{"formula": "Mg5PdAg4", "sg": "P4/mmm", "xc": "r2SCAN meta-GGA", "formation energy [eV atom⁻¹]": -0.31}
{"formula": "YNi4Ge", "sg": "Cmmm", "xc": "r2SCAN meta-GGA", "lightness in the CIE L*a*b* color space": 82, "CIELAB a* (+ red, − green)": 0.00, "b* value": 7, "chroma (C*ab)": 7}
{"formula": "CuRhNiFe", "sg": "F-43m, cubic", "xc": "r2SCAN meta-GGA", "formation energy [eV atom⁻¹]": -0.08}
{"formula": "InGa2Cl7", "sg": "Pna21", "xc": "r²SCAN+rVV10", "B/G": 2.13, "longitudinal sound velocity vL [km s⁻¹]": 2.70, "transverse acoustic velocity [km s⁻¹]": 1.45, "Debye sound velocity vD [km s⁻¹]": 1.62, "TD [K]": 160, "κph,min [W/mK]": 0.34}
{"formula": "Ga₂Sc₅As", "sg": "Amm2, orthorhombic", "xc": "r2SCAN meta-GGA", "number of 3d electrons per scandium atom in filled states": 1.8, "mean energy of the filled scandium 3d states measured from the Fermi level [eV]": -1.44, "number of 4s electrons per gallium atom in filled states": 1.3, "mean energy of the filled gallium 4s states measured from the Fermi level [eV]": -6.22, "number of 4p electrons per gallium atom in filled states": 2.8, "mean energy of the filled gallium 4p states measured from the Fermi level [eV]": -1.60}
{"formula": "GaCuNb₂", "sg": "P4/mmm, tetragonal", "xc": "r2SCAN meta-GGA", "unscreened Drude ħω_p [eV]": 5.48, "smallest eigenvalue of the unscreened plasma frequency tensor [eV]": 3.82, "lowest plasmon excitation energy [eV]": 17.93, "solar-weighted absorptance of an optically thick sample [%]": 40, "T_vis of a 10 nm film [%]": 23, "hyperbolic window width [eV]": 0.00}
{"formula": "Ga₄GeSb₂Se", "sg": "I-42m, tetragonal", "xc": "r²SCAN+rVV10", "avg. Bader charge (Ga) [e]": 0.49, "avg. Bader charge (Ge) [e]": -0.35, "avg. Bader charge (Sb) [e]": -0.40, "avg. Bader charge (Se) [e]": -0.80}
{"formula": "Cu₂RhSr", "sg": "Pmmn, orthorhombic", "xc": "r2SCAN meta-GGA", "formation energy [eV atom⁻¹]": -0.12}
{"formula": "Cu2ZnSnTe2Se2", "sg": "C2", "xc": "r²SCAN+rVV10", "centroid of the occupied Se 4p PDOS (E_VBM = 0) [eV]": -3.88}
{"formula": "RuPdBr₆", "sg": "C2/m, monoclinic", "xc": "r²SCAN+rVV10", "[101]-direction electron mass [m_e]": 1.3, "[10−1]-direction electron mass [m_e]": 3.2, "electron mass parallel to the b-axis [m_e]": 24}
{"formula": "CoRb₅O₂Se", "sg": "P4/mmm, tetragonal", "xc": "r²SCAN+rVV10", "density of states effective mass for electrons [m_e]": 1.5, "effective density of states for electrons at T = 300 K [cm^-3]": 4.8e+19, "gap to the next-higher conduction band in the same spin channel [eV]": 0.00, "hole effective mass [m_e]": 24, "density-of-states mass md* for holes [m_e]": 11, "effective density of states at the valence band edge at 300 K [cm^-3]": 9.3e+20}
{"formula": "Rb₂SbClF₆", "sg": "C2/m, monoclinic", "xc": "r²SCAN+SOC", "spin splitting ΔEVB [meV]": 0.00, "α (VB spin splitting) [eV Å]": 0.00, "spin splitting ΔCB [meV]": 0.00, "spin-splitting coefficient αCB [eV Å]": 0.00}
{"formula": "Pd₄ZrSc₅", "sg": "P4/mmm, tetragonal", "xc": "r2SCAN meta-GGA", "modulus of rigidity [GPa]": 41.9, "elastic modulus (E) [GPa]": 111, "Poisson ratio (ν)": 0.32, "density [g/cm3]": 6.47, "bulk modulus [GPa]": 104, "universal anisotropic index": 0.05}
{"formula": "HfY₂S₅", "sg": "Cmcm, orthorhombic", "xc": "r²SCAN+rVV10", "mean atomic volume [Å3/atom]": 26.6, "measured": "HfY2S5 (Pnma): volume = 19.96 Å³/atom (diffraction)"}
{"formula": "SnNiY", "sg": "Pnma, orthorhombic", "xc": "r2SCAN meta-GGA", "avg. Bader vol. (Y) [Å³]": 15.9, "avg. Bader vol. (Ni) [Å³]": 18.8, "avg. Bader vol. (Sn) [Å³]": 26.0}
{"formula": "AgLi₃At₄", "sg": "I-42m, tetragonal", "xc": "r²SCAN+rVV10", "mean atomic volume [Å3/atom]": 35.8}
{"formula": "K3In3SnS8", "sg": "R-3m", "xc": "r²SCAN+rVV10", "avg. Bader vol. (K) [Å³]": 21.2, "avg. Bader vol. (In) [Å³]": 15.1, "avg. Bader vol. (Sn) [Å³]": 14.8, "avg. Bader vol. (S) [Å³]": 30.2}
{"formula": "Mg2IrGa3", "sg": "P63/mmc", "xc": "r2SCAN meta-GGA", "principal EFG component Vzz at the Mg site [×10²¹ V/m²]": 0.94, "asymmetry parameter η of the Mg EFG tensor": 0.00, "magnitude of CQ(Mg) [MHz]": 4.54, "position of the highest-frequency peak in the magnesium NQR spectrum [MHz]": 1.36, "principal EFG component Vzz at the Ga site [×10²¹ V/m²]": -7.77, "asymmetry parameter η of the Ga EFG tensor": 0.69}
{"formula": "Ga₂Ag₄Ca", "sg": "P4₂/mnm, tetragonal", "xc": "r2SCAN meta-GGA", "plasma energy ħω_p [eV]": 5.23, "Fermi velocity vF (rms) [×10⁵ m/s]": 7.62, "resistivity–mean free path product (ρλ) [×10⁻¹⁶ Ω m²]": 14.6, "minimum unscreened plasma frequency [eV]": 5.06, "maximum plasma frequency [eV]": 5.57, "ρλ along the most favorable axis [×10⁻¹⁶ Ω m²]": 13.5}
{"formula": "CsGdP4O12", "sg": "P21/c", "xc": "r2SCAN meta-GGA", "formation energy [eV atom⁻¹]": -2.66}
{"formula": "CuBiSe₃", "sg": "C2/m, monoclinic", "xc": "r²SCAN+rVV10", "plasma energy ħω_p [eV]": 2.15, "Fermi velocity vF (rms) [×10⁵ m/s]": 3.88, "resistivity–mean free path product (ρλ) [×10⁻¹⁶ Ω m²]": 45.3, "minimum unscreened plasma frequency [eV]": 0.96, "maximum plasma frequency [eV]": 3.37, "ρλ along the most favorable axis [×10⁻¹⁶ Ω m²]": 20.3}
{"formula": "BiAg₂Ca₈", "sg": "C2/m, monoclinic", "xc": "r2SCAN meta-GGA", "interband contribution to ε2 at 3 eV": 5.0, "interband contribution to ε2 at 5 eV": 2.7}
{"formula": "CaLaPt5Ge2", "sg": "P4/mmm", "xc": "r2SCAN meta-GGA", "unscreened Drude ħω_p [eV]": 3.30, "smallest eigenvalue of the unscreened plasma frequency tensor [eV]": 2.92, "lowest plasmon excitation energy [eV]": 13.19, "LSPR quality factor −ε′/ε″ (λ = 633 nm)": 0.26, "solar-weighted absorptance of an optically thick sample [%]": 39, "T_vis of a 10 nm film [%]": 20}
{"formula": "MgBaGeS₄", "sg": "Fdd2, orthorhombic", "xc": "r²SCAN+rVV10", "conduction-band effective mass [m_e]": 1.20}